In the lab, VLiO3 (C2/c) shows a band gap of 3.1 eV (powder, 295 K, diffuse reflectance). DD-RSH-CAM gives monoclinic VLiO$_3$ in C2/c a calculated band gap of 6.5 eV. DD-RSH-CAM with spin-orbit coupling gives Ru$_4$Sn$_6$ThTe$_6$ in R$\bar{3}$ a calculated band gap of 0.4 eV. r2SCAN meta-GGA predicts that Cu$_3$PSe$_3$S in Cm has a shear elastic modulus of 32 GPa and a Young's modulus of 83 GPa. r2SCAN meta-GGA predicts that CrIrTeO6 in P42nm (temperature: 300) has a four-phonon contribution to the total scattering rate of heat-carrying phonons at room temperature (BTE, r2SCAN) of 13.1 % and a r2SCAN BTE mean free path Λ$_{50}$ at 50% thermal conductivity accumulation at room temperature of 62.4 nm. Boltzmann equation in r2SCAN+U gives Rh$_2$PtMnO$_6$ in R3 (temperature: 300) (remark: without scattering by spins) an average lattice thermal conductivity at room temperature (r2SCAN+U) of 21.9 W m-1 K-1, a r2SCAN+U BTE phonon thermal conductivity κ$_{ph}$ in the direction of poorest heat conduction at room temperature of 19.75 W m-1 K-1 and a ratio of maximum to minimum directional lattice thermal conductivity at room temperature from the Boltzmann transport equation with r2SCAN+U of 1.16. Boltzmann equation in PET-MAD, on a structure that the potential relaxed and DFT didn't gives MgGeB2O6 in R-3 (temperature: 300) an average lattice thermal conductivity at room temperature from the Boltzmann transport equation with a machine-learned potential of 16.73 W m-1 K-1, a largest principal value of the lattice thermal conductivity tensor at room temperature (machine learning interatomic potential, phonon BTE) of 19.23 W m-1 K-1, a lowest principal lattice thermal conductivity (LTC) at room temperature from a phonon BTE calculation with a machine learning potential (MLP) of 11.72 W m-1 K-1, a ratio of largest to smallest principal lattice thermal conductivity at room temperature from the phonon Boltzmann equation with a machine-learnt potential of 1.64, a mean phonon thermal conductivity κ$_{ph}$ at room temperature for isotopically pure material (Boltzmann transport, machine-learned force field) of 17.55 W m-1 K-1 and an average fractional linewidth Γ/ω at room temperature from the phonon BTE with an ML potential of 0.81 %. r2SCAN+rVV10 gives Zn$_3$Te$_2$Se in Cc a κ$_{lat}$ along the a axis at room temperature from the phonon Boltzmann equation in r2SCAN of 11.12 W m-1 K-1, a κ$_{ph}$(300 K) parallel to b from the Peierls–Boltzmann equation at the r²SCAN level of 10.03 W m-1 K-1, a c-axis κ$_{lat}$ at room temperature from first-principles Boltzmann transport (r²SCAN) of 11.31 W m-1 K-1, a r2SCAN BTE mean free path Λ$_{50}$ at 50% thermal conductivity accumulation at room temperature of 147.2 nm, a Tr(κ$_L$)/3 of the isotopically pure material at room temperature (BTE, r2SCAN functional) of 11.08 W m-1 K-1 and a four-phonon contribution to the total scattering rate of heat-carrying phonons at room temperature (BTE, r2SCAN) of 15.0 %. r2SCAN meta-GGA predicts that Bi$_2$RuCa$_6$ in P2$_1$/c has a net spin moment of 0.0 μB per atom. r2SCAN meta-GGA predicts that MoTi$_3$ in Fm$\bar{3}$m has a formation energy of 0.0 eV per atom. r2SCAN meta-GGA predicts that a Sn$_2$AuNaCl$_6$(100) slab in Pa$\bar{3}$ has an ionization energy of 7.8 eV. When TeO2 (P41212) is measured, the volume is 14.70 Å³/atom (diffraction). HSE06+D3 predicts that TeO$_2$ in Fdd2 has an average volume per atom of 15 A^3/atom. Measurements on GaZn2CuS4 (I-42m) find a volume of 19.03 Å³/atom (299 K, diffraction). r2SCAN meta-GGA predicts that GaZn$_2$CuS$_4$ in I$\bar{4}$ has an average volume per atom of 19 A^3/atom. r2SCAN+rVV10 predicts that SiTeS in P2$_1$/c has a κ$_{lat}$ along the a axis at room temperature from the phonon Boltzmann equation in r2SCAN of 1.02 W m-1 K-1, a κ$_{ph}$(300 K) parallel to b from the Peierls–Boltzmann equation at the r²SCAN level of 1.70 W m-1 K-1, a c-axis κ$_{lat}$ at room temperature from first-principles Boltzmann transport (r²SCAN) of 3.20 W m-1 K-1, a r2SCAN BTE mean free path Λ$_{50}$ at 50% thermal conductivity accumulation at room temperature of 22.8 nm, a Tr(κ$_L$)/3 of the isotopically pure material at room temperature (BTE, r2SCAN functional) of 1.95 W m-1 K-1 and a four-phonon contribution to the total scattering rate of heat-carrying phonons at room temperature (BTE, r2SCAN) of 15.5 %. r2SCAN meta-GGA gives Y2ON in I41/amd a transparency bandwidth above the lowest plasmon energy of 1.00 eV, a hyperbolic bandwidth of 0.00 eV, a C* value in CIELAB colour space of 65, a CIE 1976 lightness (L*) of 92, an a* (redness/greenness) of -14 and a b* of 64. r2SCAN meta-GGA predicts that a Li$_2$Ge$_3$B$_{12}$(111) slab in P4$_2$/mmc has a surface formation energy of 1.5 J/m2. HSE06 hybrid DFT gives Ge$_2$ON$_2$ in P6$_3$/m a calculated band gap of 4.4 eV.